Crystal & Symmetry & Case & Method & Remark & Result & measured \\
\hline
PtSnSi$_{22}$O$_{48}$ & C2/m & - & r2SCAN0 & - & mass density 4.96 g/cc & - \\
Mg$_2$TeS & Pna2$_1$ & - & r2SCAN+rVV10 & - & computed energy band gap 3.35 eV & - \\
ZrTi3O8 & Pca21 & (100) surface & DFT-r2SCAN & with the H2O split & E$_{ads}$ (H$_2$O, metal/metalloid ion site) -2.28 eV & - \\
LuBi$_2$Cu$_3$O$_3$Se$_3$ & Pmmn & - & DFT-r2SCAN & - & net spin moment 0.00 μB per atom & - \\
UCo$_3$B$_2$ & P6/mmm & - & DFT-r2SCAN & - & volume per atom 10.6 Å³/atom & volume 10.89 Å³/atom (diffraction) \\
Cd$_3$TeS$_2$ & Fdd2 & - & DFT-HSE06 & - & computed lowest direct bandgap 1.67 eV; computed E$_{gap}$ with SO coupling 1.56 eV & - \\
CeZr$_2$N$_4$(31$\bar{2}$) slab & C2/m & - & DFT-r2SCAN & - & ionization energy 3.70 eV & - \\
TiNb$_2$MoO$_{10}$ & P2$_1$/m & - & G₀W₀@r2SCAN & - & computed G₀W₀ gap 3.61 eV & - \\
Hg$_6$Si$_2$O$_7$ & C2/m & - & DFT-HSE06 & - & computed energy band gap 2.34 eV & - \\
LiYH$_4$ & P2$_1$/m & - & DFT-r2SCAN & - & net spin moment 0.00 μB per atom & - \\
MgAl$_3$SnN$_5$ & I$\bar{4}$ & - & DFT-HSE06 & - & computed energy band gap 2.58 eV & - \\
YHf2Au7 & Pmmn & (031) surface & DFT-r2SCAN & - & workfunction 4.68 eV & - \\
Cs$_3$RbTe & Pm$\bar{3}$m & - & r2SCAN+rVV10 & - & shear modulus 3 GPa; Young's modulus (Y) 7 GPa & - \\
Co$_{20}$TaSe$_{42}$ & P$\bar{3}$ & - & r2SCAN+rVV10 & - & mass density 6.87 g/cc; energy above the convex hull of competing phases 71 meV per atom; cohesive energy E$_c$ 3.84 eV per atom; D(E$_F$) 0.58 per eV per atom & - \\
Zn3Sn3Sb6O16 & Pccm & - & DFT-r2SCAN & - & mass density 5.76 g/cc; energy above the convex hull of competing phases 68 meV per atom; cohesive energy E$_c$ 4.15 eV per atom & - \\
Rh2Ge3Te3 & R-3 & - & r2SCAN+rVV10 & - & net spin moment 0.00 μB per atom & - \\
Ga$_2$AlGe$_3$As$_3$O$_{18}$ & P312 & - & G₀W₀@r2SCAN & - & computed G₀W₀ gap 4.89 eV & - \\
TaW$_3$ & Cmcm & single copper impurity atom & DFT-r2SCAN & - & Cu solution enthalpy 1.74 eV; heat of solution of copper at its solubility limit 1.74 eV; Cu solute misfit volume ΔV -2.3 Å³; heat of solution at saturation minus that from the element 0.00 eV & - \\
GaAlGe2TeSe & R3m & - & r2SCAN+rVV10 & - & volume per atom 25.9 Å³/atom & - \\
ZnAlCrS$_4$ & P4$_1$22 & - & DFT-HSE06 & - & computed lowest direct bandgap 2.89 eV & - \\
Rb9ScRh8Sn12O42 & P-1 & - & DFT-r2SCAN & - & net spin moment 0.00 μB per atom & - \\
TaPt$_2$(0001) slab & P$\bar{3}$m1 & - & DFT-r2SCAN & - & γ$_{surf}$ 1.47 J/m2 & - \\
Ag8ReP7N16 & P-4 & - & r2SCANh & - & largest atom-resolved magnetic moment 0.72 Bohr magnetons; magnetisation μ$_{0M}$ 0.00 T; energy of the lowest non-ferromagnetic order relative to the ferromagnetic state -11.1 meV per magnetic atom & - \\
CdPoO$_3$ & R$\bar{3}$ & elements: metals & DFT-r2SCAN & - & minimum anti-site pair energy -0.05 eV & - \\